Computed values

NiInW2O8 in P1; r²SCAN+U; shear modulus μ: 70 GPa; Young's modulus: 184 GPa
monoclinic LaMoO4 in C2/c, #15; r2SCAN; shear modulus μ: 52 GPa; Young's modulus: 137 GPa
orthorhombic Ca3Au2Ge3 in Cmcm, #63; r2SCAN; shear modulus μ: 39 GPa; Young's modulus: 95 GPa
orthorhombic Pd4GeSb in Pnma, #62; r2SCAN; shear modulus μ: 29 GPa; Young's modulus: 82 GPa
monoclinic LiMn3O6 in C2/m, #12; r2SCAN; shear modulus μ: 47 GPa; Young's modulus: 116 GPa
orthorhombic SrCa2UN4 in Fmm2, #42; r2SCAN; shear modulus μ: 56 GPa; Young's modulus: 141 GPa
monoclinic calcium yttrium oxoborate in Cm, #8; r2SCAN; shear modulus μ: 45 GPa; Young's modulus: 119 GPa
Ti5CN4 in R-3m; r2SCAN; shear modulus μ: 205.1 GPa; Young's modulus: 498 GPa; vs experiment: Ti5CN4 (alloy, Fm-3m): Young's modulus = 451 GPa (298 K, sound velocity)
monoclinic SnTa2O6 in C2/c, #15; r²SCAN+rVV10; shear modulus μ: 73 GPa; Young's modulus: 185 GPa
monoclinic NaSrHfTaO6 in Pc, #7; r2SCAN; shear modulus μ: 94 GPa; Young's modulus: 233 GPa
TiSn4O10 in P-1; r2SCAN; shear modulus μ: 102 GPa; Young's modulus: 264 GPa
rhombohedral Ga3Te in R-3m, #166; PBEsol; shear modulus μ: 19 GPa; Young's modulus: 51 GPa
hexagonal CaTa2N3 in P63/mcm, #193; r2SCAN; shear modulus μ: 185 GPa; Young's modulus: 452 GPa
orthorhombic Sr3Mg3Hg8 in Immm, #71; r2SCAN; shear modulus μ: 16 GPa; Young's modulus: 44 GPa
tetragonal MgNiIn4 in I4/mcm, #140; r²SCAN+rVV10; shear modulus μ: 26 GPa; Young's modulus: 68 GPa
rocksalt mercury polonide; r2SCAN; shear modulus μ: 15 GPa; Young's modulus: 41 GPa
monoclinic GeSi2Te6 in C2/c, #15; r²SCAN+rVV10; shear modulus μ: 13 GPa; Young's modulus: 32 GPa
hexagonal Hf2Mn3Ni in P63/mmc, #194; r2SCAN; shear modulus μ: 85 GPa; Young's modulus: 205 GPa
monoclinic V8InC4 in C2/m, #12; r2SCAN; shear modulus μ: 96 GPa; Young's modulus: 250 GPa
hexagonal Zr7Ir3 in P63mc, #186; r2SCAN; shear modulus μ: 37 GPa; Young's modulus: 100 GPa
monoclinic KScSi2O6 in C2/c, #15; r2SCAN; shear modulus μ: 69 GPa; Young's modulus: 173 GPa
ScCoGe in Pnma; r2SCAN; shear modulus μ: 77 GPa; Young's modulus: 190 GPa
rhombohedral Ca2Rh3Au in R-3m, #166; PBEsol; shear modulus μ: 60 GPa; Young's modulus: 157 GPa
A15 Mo3Pt; r2SCAN; shear modulus μ: 90 GPa; Young's modulus: 244 GPa
monoclinic Mg5NiO6 in C2/m, #12; r2SCAN; shear modulus μ: 130 GPa; Young's modulus: 313 GPa
double perovskite Ca2MnReO6; r2SCAN; shear modulus μ: 64 GPa; Young's modulus: 164 GPa
cubic Zr3Ni3Sb4 in I-43d, #220; PBEsol; shear modulus μ: 74 GPa; Young's modulus: 187 GPa
monoclinic MgBe2Se3 in Cc, #9; r²SCAN+rVV10; shear modulus μ: 35 GPa; Young's modulus: 91 GPa
rhombohedral RbLaS2 in R-3m, #166; r2SCAN; shear modulus μ: 23 GPa; Young's modulus: 59 GPa
tetragonal AgZn2InS4 in I-4, #82; r²SCAN+rVV10; shear modulus μ: 23 GPa; Young's modulus: 63 GPa
rhombohedral GaAlAsP in R3m, #160; r2SCAN; shear modulus μ: 50 GPa; Young's modulus: 124 GPa
tetragonal Y2SnTe in P4/mmm, #123; r²SCAN+rVV10; shear modulus μ: 34 GPa; Young's modulus: 86 GPa